When H4Hg2N2BrCl (Pmm2) (under biaxial strain of -2.4% in the (001) plane) is calculated with HSE06, the V/N is 16.1 Å³ per atom.

When CaCoGe (P4/nmm) (at 6 GPa) is calculated with HSE12s, the V/N is 17.4 Å³ per atom.

When Ta2RuSi2 (P4/mbm) is calculated with optB88-vdW, the V/N is 15.3 Å³ per atom.

We ran rVV10 on Ti4AlSnC2 (P-6m2) and found that its V/N is 14.7 Å³ per atom.

We ran r²SCAN on CaMgTi4O10 (Amm2) and found that its V/N is 13.9 Å³ per atom.

When Ni3HgAlGa (Pmmm) (under biaxial strain of +1% in the (001) plane) is calculated with PBEsol, the V/N is 12.9 Å³ per atom.

We ran HSE06 on Rb3NaAu2Bi2 (Pm) and found that its V/N is 37.2 Å³ per atom.

We ran rev-vdW-DF2 on Nb2MoWSe8 (Pm) (under biaxial strain of +2% in the (001) plane) and found that its V/N is 21.6 Å³ per atom.

We ran MACE-MPA-0 (machine-learned potential) on Nb8Mn (I4/mmm) and found that its V/N is 17.4 Å³ per atom.

When Na4C4P3N (Fmm2) (chemically ordered, Fmm2) is calculated with MACE-MPA-0 (machine-learned potential) (remark: doubtful: it relaxed to a cell whose proportions differ from the given one's by over 8%), the V/N is 21.7 Å³ per atom.

When CsPbI3 (Cmcm) (-0.8% biaxial strain in the (001) plane) is calculated with PBEsol, the V/N is 43.9 Å³ per atom. In experiments on unstrained CsPbI3 (Pnma), the volume is 44.51 Å³/atom (295 K, diffraction).

We ran HISS on Mn2Pt10AsP (I4/mmm) (ferromagnetic order) and found that its V/N is 15.3 Å³ per atom.